{"compound": "tetragonal dinickel boride", "space_group": "No. 140", "system": "-0.5% strain applied along the [001] axis", "method": "DFT-PBEsol", "DOS near EF (about ±0.2 eV) [states/eV per atom]": 0.618, "strain energy [meV/atom]": 0.209, "σ_uniaxial (tensile > 0) [GPa]": -1.506}
{"compound": "orthorhombic V2MoSi", "space_group": "No. 40", "method": "DFT-PBEsol", "volume per atom [Å³/atom]": 13}
{"compound": "Cu5Co7", "space_group": "P3m1", "method": "DFT-PBEsol", "unit-cell edge length a [angstrom]": 2.465, "c [angstrom]": 24.53, "volumetric mass density [g/cm³]": 9.392, "average nearest-neighbor distance [angstrom]": 2.442}
{"compound": "orthorhombic cobalt digermanide", "space_group": "No. 64", "method": "DFT-PBEsol", "θD from the mean sound velocity [K]": 421.7}
{"compound": "ZnGa2S4", "space_group": "P-3m1", "method": "rev-vdW-DF2", "electron effective mass [m_0]": 0.21}
{"compound": "monoclinic Sn3ZrS3Se5", "space_group": "No. 8", "method": "MACE-MPA-0+D3(BJ) (machine-learned potential)", "heat of formation [eV/atom]": -0.7}
{"compound": "triclinic W3FeS4", "space_group": "No. 2", "method": "r2SCAN+rVV10", "net magnetic moment μ [μB per atom]": 0.5}
{"compound": "tetragonal carbon diselenide", "space_group": "No. 136", "method": "HSE06+D3", "calculated band gap [eV]": 3.2}
{"compound": "monoclinic MgSn2Se3", "space_group": "No. 12", "system": "C2/m ordering", "method": "DFT-r2SCAN", "electron effective mass [m_0]": 0.23}
{"compound": "trigonal SrPd2O6", "space_group": "No. 162", "method": "DFT-r2SCAN", "elastic stiffness constant C33 [GPa]": 99.64, "elastic stiffness constant C44 [GPa]": 37.10, "Poisson's ratio (Voigt–Reuss–Hill average)": 0.346, "vL (polycrystal) [km s⁻¹]": 5.214, "polycrystalline shear wave velocity [km s⁻¹]": 2.532, "θD from the mean sound velocity [K]": 352.5}
{"compound": "hexagonal calcium iridate", "space_group": "No. 182", "system": "pressure: 4 GPa", "method": "DFT-PBEsol", "DOS near EF (about ±0.2 eV) [states/eV per atom]": 0.526}
{"compound": "monoclinic C6H7NO3", "space_group": "No. 11", "system": "pressure: 6 GPa", "method": "HLE17", "electron effective mass [m_0]": 2.74}
{"compound": "rhombohedral Ga3Al2N4P", "space_group": "No. 160", "method": "MS-B86bl", "remark": "doubtful: it includes the strain energy of another functional's geometry", "heat of formation [eV/atom]": -0.6}
{"compound": "monoclinic bismuth selenoiodide", "space_group": "No. 11", "system": "-1% (100) biaxial strain", "method": "DFT (LDA)", "electron effective mass [m_0]": 0.22}
{"compound": "Sr2Ir", "space_group": "C2/m", "method": "r2SCAN+D3(BJ)-ATM", "DOS near EF (about ±0.2 eV) [states/eV per atom]": 0.522, "total energy with respect to the Fm-3m structure [meV/atom]": -48.64}
{"compound": "tetragonal La2Rh4FeBi3", "space_group": "No. 115", "method": "N12", "remark": "not the ground state", "volume per atom [Å³/atom]": 21}
{"compound": "tetragonal FeCo2Al3", "space_group": "No. 139", "system": "I4/mmm ordered phase, 67% dissimilar pairs", "method": "HISS", "DOS near EF (about ±0.4 eV) [states/eV per atom]": 0.179}
{"compound": "PdPb", "space_group": "Pnma", "system": "on the lattice of PdSn", "method": "DFT-r2SCAN", "optical reflectance for 589 nm light [%]": 66.50, "refractive index n (λ = 589 nm)": 2.623, "extinction coefficient k at 589 nm": 4.266, "refractive index n (λ = 193 nm)": 1.080, "extinction coefficient k at 193 nm": 1.984}
{"compound": "C", "space_group": "I4/mmm", "method": "DFT (LDA)", "volume per atom [Å³/atom]": 7, "experiment": "C (Fd-3m): volume = 5.67 Å³/atom (303 K, diffraction)"}
{"compound": "tetragonal MgCuSn2Sb4", "space_group": "No. 82", "method": "DFT-HSE06", "calculated band gap [eV]": 0.0}
{"compound": "tetragonal Fe3Pd5", "space_group": "No. 123", "method": "MEAM (force field)", "bulk modulus B [GPa]": 165}
{"compound": "hexagonal cadmium telluride", "system": "+1.6% biaxial strain parallel to (10-10), zero out-of-plane strain", "method": "DFT-r2SCAN", "calculated Eg (direct) [eV]": 1.048, "experiment": "CdTe (wurtzite, P63mc): band gap = 1.53 eV (nanostructure, micro-photoluminescence)"}
{"compound": "monoclinic hexaindium heptasulfide", "space_group": "No. 11", "system": "+0.75% (001) biaxial strain", "method": "MACE-MPA-0 (machine-learned potential)", "strain energy [meV/atom]": 0.608, "mean in-plane stress (negative in compression) [GPa]": 0.527}
{"compound": "rhombohedral In2PbMnCl6", "space_group": "No. 148", "method": "MS2", "remark": "doubtful: it includes the strain energy of another functional's geometry", "heat of formation [eV/atom]": -1.0}
{"compound": "monoclinic C2H4N2NiO4", "space_group": "No. 14", "method": "rVV10", "remark": "not the ground state", "average O-site bond length (first coordination sphere) [angstrom]": 1.305}
{"compound": "Al3B2As5", "space_group": "Imm2", "method": "DFT-HSE06", "calculated Eg (direct) [eV]": 1.520}
{"compound": "monoclinic TiSn2S2Te2Se2", "space_group": "No. 12", "method": "r2SCAN+D3(BJ)", "volume per atom [Å³/atom]": 27}
{"compound": "monoclinic RbFeSe2", "space_group": "No. 15", "method": "SCAN0", "calculated band gap [eV]": 3.0}
{"compound": "Hf2ReCo3", "space_group": "P63/mmc", "method": "DFT-r2SCAN", "volume per atom [Å³/atom]": 14}
{"compound": "rock-salt indium(III) phosphide", "space_group": "No. 225", "system": "pressure: 1 GPa", "method": "DFT-r2SCAN", "unit-cell edge length a [angstrom]": 5.475, "volumetric mass density [g/cm³]": 5.901, "average nearest-neighbor distance [angstrom]": 2.737, "average P-site bond length (6 nearest neighbors) [angstrom]": 2.737, "experiment": "InP (zincblende, F-43m) at ambient pressure: density = 4.78 g/cm³"}
{"compound": "trigonal VTi2Si3C6", "space_group": "No. 156", "system": "pressure: 8 GPa", "method": "HSE12s", "calculated band gap [eV]": 0.0}
{"compound": "monoclinic KLu2NbO6", "space_group": "No. 14", "method": "MACE-MPA-0 (machine-learned potential)", "volume per atom [Å³/atom]": 14}